CoMnS3 in P2_1/m, No. 11; GGA-PBEsol; mean atomic volume: 14.4 A^3/atom
Pb2As2S3Po2 in P-3m1, No. 164; LDA; mean atomic volume: 25.3 A^3/atom
Y2Ir4InGe3 in P-4m2, No. 115; HSE06; mean atomic volume: 18.3 A^3/atom
Mg2ScMoO6 in C2/m; GGA-PBEsol; mean atomic volume: 10.9 A^3/atom
TaCo3B2 in P6/mmm; GGA-PBEsol; mean atomic volume: 9.6 A^3/atom
ordered Cd0.5Zn0.5Te in P-4m2, No. 115, +2% [110] uniaxial strain; HSE06; mean atomic volume: 32.2 A^3/atom
Ho2CN2O2 in P-3m1, No. 164, at 20 GPa; SevenNet-0 (machine-learned potential); mean atomic volume: 12.3 A^3/atom
Co3Pd5 in P4/mmm, No. 123, under biaxial strain of -3% in the (001) plane; PET-OMat-S (machine-learned potential); mean atomic volume: 13.4 A^3/atom
C28H20F4N6 in P2_1/m, No. 11; optPBE-vdW (remark: doubtful: the cell isn't fully relaxed); mean atomic volume: 10.2 A^3/atom; vs observed: volume = 10.41 Å³/atom (300 K, diffraction)
Mn2Co4SiGe in P4/mmm, -2% biaxial strain in the (001) plane; GGA-PBEsol; mean atomic volume: 10.8 A^3/atom
In2PSb in P-4m2, at 6 GPa; r2SCAN+SOC; mean atomic volume: 22.4 A^3/atom
LiOsI6 in R-3m, at 1 GPa; AM05 (remark: doubtful); mean atomic volume: 40.2 A^3/atom
In2B2As3Sb in Fmm2, No. 42; PET-OMat-S (machine-learned potential) (remark: doubtful: it relaxed to a cell whose proportions differ from the given one's by over 8%); mean atomic volume: 22.0 A^3/atom
Ni5SnAs2 in Immm; HSE12s; mean atomic volume: 13.3 A^3/atom
C6H17PN2O5 in P-1; rVV10 (remark: doubtful: the cell isn't fully relaxed); mean atomic volume: 7.9 A^3/atom
SrMgTi2N4 in P4mm, No. 99; r2SCAN-L; mean atomic volume: 13.5 A^3/atom